Computed values

half-Heusler ZrCoSb in F4̄3m / DFT (PBEsol) / lowest optical phonon at the zone centre (negative if imaginary): 207.9 cm⁻¹ / mean lattice thermal conductivity at 300 K: 23.75 W/(m K) / mean lattice thermal conductivity at 300 K with a single isotope of each element: 25.00 W/(m K) [experiment: thermal conductivity = 22 W/(m K) (polycrystal, 300 K, measured total)]